DFT results

InYN2 (#129) (in the unit cell of ScInN2) was studied in DFT-PBE, where its shear modulus (Hill average) equals 138.6 GPa, its Young's modulus (Hill average) equals 353.0 GPa, its elastic constant C11 equals 445.7 GPa, its elastic constant C12 equals 193.6 GPa and its elastic constant C13 equals 156.0 GPa.
Within hybrid DFT (HSE06), Y2Sn2O5Se2 (I4/mmm) (at 4 GPa) is found to have a calculated smallest direct gap of 1.053 eV.
PdCo2RuSi8 (#47) (at 12 gigapascals) was studied in DFT-PBEsol, where its lattice constant a equals 3.685 Å, its lattice constant b equals 5.743 Å, its lattice constant c equals 7.350 Å, its density equals 5.872 g/cm³, its mean distance to the nearest neighbour equals 2.276 Å and its shortest distance from Si to its first shell of neighbours equals 2.234 Å.
Within DFT-PBE, Ga5AlP6 (#8) is found to have a calculated band gap of 1.63 eV.
Within DFT (r2SCAN), a sheet of TiSTe (+1% uniaxial strain along a shortest lattice vector) is found to have an energy relative to the unstrained cell of 0.677 meV/atom and a uniaxial stress, positive in tension of 0.609 N/m.
InScY2N4 (#160) was studied in DFT-PBE, where its volume equals 13.5 Å³ per atom.
MoWS2Se2 (#156) (-2.4% isotropic strain within the (0001) plane) was studied in GLLB-SC, where its hole mass (harmonic mean over directions) equals 0.818 m_e.
Within hybrid DFT (HSE06), Fe3RuSi4 (#146) (remark: doubtful: the step to a band edge, which was taken from another method's bands, may not hold here) is found to have a calculated smallest direct gap of 1.246 eV.
Within DFT-PBE, a free-standing 2D crystal of GeSSe (in-plane uniaxial ε = +2.4%, ⊥ shortest lattice translation) (remark: doubtful) is found to have a work function of 5.58 eV.
Within TASK, clinopyroxene MgGeO3 (#15) is found to have a calculated smallest direct gap of 4.467 eV. In experiments on MgGeO3 (Pbca), the optical gap is 5.68 eV (polycrystal, 295 K, diffuse reflectance).
AlGa3PAs3 (#38) (under uniaxial strain of -1.6% in the [010] direction) was studied in PET-OMAD-S (machine-learned potential), where its energy relative to the unstrained cell equals 1.830 meV/atom and its uniaxial stress, positive in tension equals -1.673 GPa.
NiLiSbO4 (#74) was studied in PBE+U, where its lattice constant a equals 6.036 Å, its lattice constant b equals 6.200 Å and its lattice constant c equals 8.631 Å.
cubic GaSb was studied in PET-OMat-S (machine-learned potential), where its volume equals 30.0 Å³ per atom.
Within DFT-PBE, Sn2MgSSe2 (#164) is found to have a lowest optical phonon at the zone centre (negative if imaginary) of 44.19 cm⁻¹.
Within PBE+U, CrK2RbF7 (#127) is found to have a largest spin moment on one atom of 2.000 μB.
Within GFN1-xTB (tight binding), NiCo2Si6 (#71) (under uniaxial strain of +1.5% in the [001] direction) is found to have an energy relative to the unstrained cell of 1.005 meV/atom and a uniaxial stress, positive in tension of 1.562 GPa.
Within DFT-PBE, NiMnPI (#156) is found to have a volume of 18.4 Å³ per atom.
Within DFT-PBEsol, SnGe2N4 (#160) is found to have a lattice constant a of 6.006 Å, a lattice constant c of 14.88 Å, a density of 6.858 g/cm³ and a mean distance to the nearest neighbour of 1.981 Å.
NbBiPb2O6 (#123) was studied in MACE-MPA-0 (machine-learned potential), where its volume equals 15.7 Å³ per atom.
BiCo2AuO4 (#12) was studied in DFT-PBEsol, where its volume equals 12.0 Å³ per atom.
Within SCAN, W2Hf2N5 (#12) (remark: doubtful: it includes the strain energy of another functional's geometry) is found to have a formation energy of -1.09 eV per atom.
Al3PAs2 (#119) (under uniaxial strain of +2.25% in the [100] direction) was studied in PET-MAD-S 1.6+D3(BJ) (machine-learned potential), where its volume equals 22.0 Å³ per atom.
Within DFT-PBE, GeSiO4 (Cmmm) (+3% uniaxial strain along [010]) is found to have a volume of 9.1 Å³ per atom.
NiCo8Mn (#156) was studied in PET-OMat-S (machine-learned potential), where its formation energy equals 0.01 eV per atom.